Calculated properties

* ZrTi5O6 (P-62m): DFT-HSE06 calculated band gap 0.00 eV
* orthorhombic GaInS$_3$ (Cmc2$_1$), under uniaxial strain of -3% in the [100] direction: rVV10 calculated band gap 1.40 eV [observed: unstrained GaInS3 (P61): band gap = 2.73 eV (imaging spectroscopic ellipsometry)]
* Y2B (R-3m), on the lattice of Y2C: DFT-r2SCAN calculated band gap 0.00 eV
* ZrTiTa4Mo6 (C2/m), at 5 GPa: DFT (LDA) calculated band gap 0.00 eV
* trigonal HfMoS$_3$Te (P3m1): N12-SX calculated band gap 0.00 eV
* tetragonal Ba$_3$BeN$_2$O (P4/mmm): r2SCANh calculated band gap 1.36 eV
* orthorhombic Al$_2$Mg$_2$MnRu (Cmmm): PBEsol+DMFT calculated band gap 0.00 eV
* orthorhombic O$_5$TiW (Amm2): HISS (remark: doubtful) calculated band gap 1.37 eV
* tetragonal ordered Sc$_{0.25}$In$_{0.25}$Al$_{0.5}$N (P$\bar{4}$m2), +0.8% biaxial strain parallel to (001): DFT-PBEsol calculated band gap 1.93 eV
* monoclinic Se$_3$Ta$_2$ (P2$_1$/m), +1.2% biaxial strain parallel to (100): HSE12s+SOC calculated band gap 0.00 eV
* tetragonal Ag$_2$BaSn$_2$ (I4/mmm), +1.5% biaxial strain parallel to (100): DFT-HSE06 calculated band gap 0.00 eV
* monoclinic CdCu$_2$Se$_2$SiTe$_2$ (C2): HISS+SOC calculated band gap 1.70 eV
* rhombohedral O$_3$Te (R$\bar{3}$c), under uniaxial strain of +0.8% in the [0001] direction: GW (G₀W₀@HSE06) calculated band gap 3.84 eV [observed: unstrained O3Te (VF3-type rhombohedral (phase I, beta-O3Te), R-3c): band gap = 3.25 eV (powder)]
* rhombohedral Ge$_2$La$_2$Se (R$\bar{3}$m), fixed La$_2$Ge$_2$Te cell: DFT-HSE06 calculated band gap 0.00 eV
* orthorhombic NiTi (Pnma): DFT-HSE06 calculated band gap 0.00 eV [observed: NiTi (phase not stated): band gap = 0 eV (metallic, no gap)]
* trigonal ordered In$_{0.5}$Al$_{0.5}$P (P3m1), -1.5% biaxial strain parallel to (0001): DFT (LDA) calculated band gap 1.19 eV [observed: In0.5Al0.5P (alloy, F-43m): smallest direct gap = 2.61 eV (film, 6e+17 carriers per cm³, p-type cladding layer in laser structure, photoreflectance)]
* orthorhombic Ge$_3$PbSi$_2$ (Imm2), fixed SnSi$_2$Ge$_3$ cell: v2-sregTM calculated band gap 0.00 eV
* orthorhombic O$_3$PtSr (Cmcm): DFT-PBEsol calculated band gap 0.90 eV
* trigonal ordered In$_{0.5}$Ga$_{0.5}$P$_{0.5}$As$_{0.5}$ (P3m1): DFT-r2SCAN calculated band gap 0.44 eV
* monoclinic Cl$_4$CsK$_2$Tl (P2/m), +1.6% biaxial strain parallel to (001): DFT (LDA) calculated band gap 3.75 eV
* Ti3PtSe8 (P-3m1): HSE06+D3(BJ) calculated band gap 0.00 eV
* NiCuSb2 (P-3m1), +1% biaxial strain in the (11-20) plane: SCAN+rVV10 calculated band gap 0.00 eV
* orthorhombic CCa$_2$O$_4$ (Pnma), fixed Ca$_2$SiO$_4$ cell: RS-DDH calculated band gap 6.46 eV
* B19 TiPt (Pmma): BLYP calculated band gap 0.00 eV
* cubic O$_2$Sn (Pa$\bar{3}$), under uniaxial strain of -0.5% in the [111] direction: DD-RSH-CAM calculated band gap 3.79 eV [observed: unstrained O2Sn (tetragonal, P42/mnm): band gap = 3.54 eV (300 K)]
* tetragonal CuHgNaSe$_4$Sn (I$\bar{4}$), +2.4% biaxial strain parallel to (110): DFT-r2SCAN (remark: doubtful: the gap is so narrow that the bands may be crossed or inverted) calculated band gap 0.07 eV
* trigonal NbS$_2$Te$_2$W (P3m1): BEEF-vdW calculated band gap 0.00 eV
* cubic AlNi$_4$Sb (F$\bar{4}$3m): OFR2 calculated band gap 0.00 eV
* Mo2WN6 (C222): RS-DDH+SOC calculated band gap 0.97 eV
* triclinic Ga$_3$S$_2$SeTe$_3$Tl$_3$ (P1): HSE12 calculated band gap 0.89 eV
* monoclinic Al$_3$As$_4$Ga$_2$InSb$_2$ (Cm), under uniaxial strain of +3% in the [100] direction: TASK calculated band gap 0.95 eV
* rhombohedral KNbO3 (R3m): HSEsol calculated band gap 3.61 eV